Calculated properties

Within r²SCAN, V<sub>4</sub>AlC<sub>3</sub> MAX phase (P6<sub>3</sub>/mmc, no. 194) is found to have a formation energy from the elements of -0.61 eV atom⁻¹.
Within r²SCAN, Ag<sub>6</sub>PtF<sub>12</sub> (R-3, no. 148) is found to have a formation energy from the elements of -1.36 eV atom⁻¹.
In experiments on BiAsO4 (phase not stated), the formation enthalpy is -795.21 kJ/mol (298.15 K). Within r2SCAN+rVV10, tetrarooseveltite (bismuth orthoarsenate) is found to have a formation energy from the elements of -1.50 eV atom⁻¹.
Within r2SCAN+rVV10, Nb<sub>4</sub>Sn<sub>2</sub>C<sub>3</sub> (P-3m1, no. 164) is found to have a formation energy from the elements of -0.50 eV atom⁻¹.
When CoFe2O4 (Fd-3m) is measured, the formation enthalpy is -1087.8 kJ/mol. Within r2SCAN+U, cobalt ferrite (CoFe<sub>2</sub>O<sub>4</sub>) (P4<sub>1</sub>22, no. 91) is found to have a formation energy from the elements of -1.60 eV atom⁻¹.
Within r2SCAN+rVV10, Nb<sub>3</sub>WC<sub>4</sub> (R-3m, no. 166) is found to have a formation energy from the elements of -0.45 eV atom⁻¹.
Within r2SCAN+rVV10, CsNb2AsSe2 (P-6m2) is found to have a formation energy from the elements of -1.00 eV atom⁻¹.
TaRu<sub>3</sub> (Pm-3m, no. 221) was studied in GGA-PBEsol, where its formation energy from the elements equals -0.18 eV atom⁻¹.
Within r²SCAN, lutetium dioxycarbonate (Lu<sub>2</sub>O<sub>2</sub>(CO<sub>3</sub>)) (C2/c, no. 15) is found to have a formation energy from the elements of -3.04 eV atom⁻¹.
AgAlHfSe<sub>4</sub> (P4<sub>1</sub>22, no. 91) was studied in HSE, where its formation energy from the elements equals -1.02 eV atom⁻¹.
CsSc17Hf5Se24S12 (P2/m) was studied in r2SCAN+rVV10, where its formation energy from the elements equals -1.92 eV atom⁻¹.
Within r²SCAN, CoTi<sub>7</sub>O<sub>16</sub> (P2<sub>1</sub>/m, no. 11) is found to have a formation energy from the elements of -2.99 eV atom⁻¹.
SmP3O9 (C2221) was studied in r2SCAN+rVV10, where its formation energy from the elements equals -2.76 eV atom⁻¹.
LiY7Ir16O48 (Cm) was studied in r²SCAN, where its formation energy from the elements equals -1.57 eV atom⁻¹.
K5Mo4SbO16 (P-1) (no spin) was studied in r²SCAN, where its formation energy from the elements equals -2.17 eV atom⁻¹.
Within r²SCAN, CoAlO<sub>3</sub> (C2/m, no. 12) is found to have a formation energy from the elements of -2.23 eV atom⁻¹.
Ca<sub>2</sub>Pd<sub>3</sub>O<sub>5</sub> (P4<sub>2</sub>/nmc, no. 137) was studied in r²SCAN, where its formation energy from the elements equals -1.65 eV atom⁻¹.
Ti2W11Al (Cmmm) (no spin) was studied in r²SCAN, where its formation energy from the elements equals -0.02 eV atom⁻¹.
Within r²SCAN, ZrNbCAs (P-6m2, no. 187) is found to have a formation energy from the elements of -0.96 eV atom⁻¹.
Within r²SCAN, CuTaS<sub>3</sub> (P-1, no. 2) is found to have a formation energy from the elements of -0.87 eV atom⁻¹.
Within r²SCAN, Ni<sub>2</sub>CoO<sub>6</sub> (Pnnm, no. 58) is found to have a formation energy from the elements of -0.89 eV atom⁻¹.
Within r²SCAN, Sn<sub>2</sub>Ta<sub>2</sub>O<sub>7</sub> (P2/c, no. 13) is found to have a formation energy from the elements of -2.46 eV atom⁻¹.
Within r²SCAN, BiRuS (Pbca, no. 61) is found to have a formation energy from the elements of -0.36 eV atom⁻¹.
Within HSE06+D3, LuAlTe<sub>3</sub> (Pnma, no. 62) is found to have a formation energy from the elements of -1.02 eV atom⁻¹.
Within r²SCAN, β-chromium orthophosphate (Cmcm, no. 63) is found to have a formation energy from the elements of -2.42 eV atom⁻¹.
AlTi<sub>3</sub>N<sub>4</sub> (Pm-3m, no. 221) was studied in r²SCAN, where its formation energy from the elements equals -1.70 eV atom⁻¹.
Within r²SCAN, ScZrTi<sub>2</sub>N<sub>4</sub> (R-3m, no. 166) is found to have a formation energy from the elements of -1.98 eV atom⁻¹.
Within r2SCAN+U, Li2MnP4O12 (Pnma) is found to have a formation energy from the elements of -2.49 eV atom⁻¹.
Within r2SCAN+rVV10, CsLiMg<sub>2</sub>Te<sub>3</sub> (P222<sub>1</sub>, no. 17) is found to have a formation energy from the elements of -1.14 eV atom⁻¹.
GdAg<sub>24</sub>AlRh<sub>6</sub>F<sub>48</sub> (P1, no. 1) was studied in r²SCAN, where its formation energy from the elements equals -1.67 eV atom⁻¹.
LiYMg<sub>7</sub>Zn<sub>15</sub>N<sub>16</sub> (P3m1, no. 156) was studied in r2SCANh, where its formation energy from the elements equals -0.41 eV atom⁻¹.
As measured, V6O11 (P-1) has a formation enthalpy of -4099 kJ/mol (powder, 298.15 K, combustion calorimetry). V<sub>6</sub>O<sub>11</sub> (P-1, no. 2) was studied in r2SCAN+U, where its formation energy from the elements equals -2.49 eV atom⁻¹.